Within r2SCAN+U, VMnKO4 in Pc, #7 is found to have a highest magnetic moment on any atom of 3.98 Bohr magnetons, a spontaneous magnetization of 0.00 T and an energy advantage of parallel spin alignment over the best alternative arrangement of -5.6 meV per magnetic atom.

Within r2SCAN meta-GGA, Ba3TiTc2O9 in P4/mmm is found to have a highest magnetic moment on any atom of 1.48 Bohr magnetons, a spontaneous magnetization of 0.00 T and an energy advantage of parallel spin alignment over the best alternative arrangement of -407 meV per magnetic atom.

Li2MnSeS in I212121 was studied in r2SCAN meta-GGA, where its highest magnetic moment on any atom equals 4.16 Bohr magnetons, its spontaneous magnetization equals 0.00 T and its energy advantage of parallel spin alignment over the best alternative arrangement equals -107 meV per magnetic atom.

NiFe2S6 in Pnnm was studied in r2SCAN+rVV10, where its highest magnetic moment on any atom equals 1.21 Bohr magnetons, its spontaneous magnetization equals 0.00 T and its energy advantage of parallel spin alignment over the best alternative arrangement equals -27.9 meV per magnetic atom.

Mn2VO6 in P21 was studied in r2SCAN+U (remark: the magnetic order is undecided), where its highest magnetic moment on any atom equals 2.71 Bohr magnetons, its spontaneous magnetization equals 0.95 T, its Fermi-level spin polarization magnitude equals 100 % and its energy advantage of parallel spin alignment over the best alternative arrangement equals 0.0 meV per magnetic atom.

MnScP in Pnma, #62 was studied in r2SCAN meta-GGA, where its highest magnetic moment on any atom equals 3.23 Bohr magnetons, its spontaneous magnetization equals 0.75 T, its Fermi-level spin polarization magnitude equals 87 % and its energy advantage of parallel spin alignment over the best alternative arrangement equals 16.8 meV per magnetic atom.

MgSm3C in Pm-3m, #221 was studied in r2SCAN meta-GGA (remark: 4f moments left out), where its highest magnetic moment on any atom equals 0.21 Bohr magnetons, its spontaneous magnetization equals 0.09 T and its Fermi-level spin polarization magnitude equals 16 %.

SrCaTc2O6 in Pmc21 was studied in r2SCAN meta-GGA, where its highest magnetic moment on any atom equals 1.50 Bohr magnetons, its spontaneous magnetization equals 0.00 T and its energy advantage of parallel spin alignment over the best alternative arrangement equals -283 meV per magnetic atom.

Within r2SCAN+U, manganous oxide (MnO) in Amm2, #38 is found to have a highest magnetic moment on any atom of 4.19 Bohr magnetons, a spontaneous magnetization of 0.00 T and an energy advantage of parallel spin alignment over the best alternative arrangement of -141.3 meV per magnetic atom. Experiment gives MnO (Fm-3m) an ordered moment of 4.892 μB (for Mn, bulk).

Fe3CrO6 in C2 was studied in r2SCAN+U, where its highest magnetic moment on any atom equals 3.92 Bohr magnetons, its spontaneous magnetization equals 0.32 T and its energy advantage of parallel spin alignment over the best alternative arrangement equals -206 meV per magnetic atom.

Ti2NaKO4 in R-3m, #166 was studied in r2SCAN meta-GGA (remark: the magnetic order is undecided), where its highest magnetic moment on any atom equals 0.67 Bohr magnetons, its spontaneous magnetization equals 0.00 T, its Fermi-level spin polarization magnitude equals 0.0 % and its energy advantage of parallel spin alignment over the best alternative arrangement equals -3 meV per magnetic atom.

NiMn2Cl6 in P-1 was studied in DFT (PBE), where its highest magnetic moment on any atom equals 4.26 Bohr magnetons, its spontaneous magnetization equals 0.49 T and its energy advantage of parallel spin alignment over the best alternative arrangement equals -118 meV per magnetic atom.

Pt7Co9Lu2 in I4/mmm, #139 was studied in DFT (PBEsol) (remark: the magnetic order is undecided), where its highest magnetic moment on any atom equals 1.89 Bohr magnetons, its spontaneous magnetization equals 0.78 T, its Fermi-level spin polarization magnitude equals 53 % and its energy advantage of parallel spin alignment over the best alternative arrangement equals 0.0 meV per magnetic atom.

Within r2SCAN meta-GGA, hexagonal GaPtMn in P63/mmc, #194 is found to have a highest magnetic moment on any atom of 4.04 Bohr magnetons, a spontaneous magnetization of 1.05 T, a Fermi-level spin polarization magnitude of 1 % and an energy advantage of parallel spin alignment over the best alternative arrangement of 9 meV per magnetic atom. In experiments on it, the saturation moment per atom is 0.8767 μB (Ni2In type, powder, 4 K, VSM magnetometry).

Cr7In2Fe2S16 in Pm, #6 was studied in r2SCAN meta-GGA, where its highest magnetic moment on any atom equals 3.52 Bohr magnetons and its energy advantage of parallel spin alignment over the best alternative arrangement equals -56 meV per magnetic atom.

Y2Ca5Ge2Si8 in Amm2, #38 was studied in r2SCAN meta-GGA, where its highest magnetic moment on any atom equals 0.05 Bohr magnetons, its spontaneous magnetization equals 0.02 T, its Fermi-level spin polarization magnitude equals 1 % and its energy advantage of parallel spin alignment over the best alternative arrangement equals 8 meV per magnetic atom.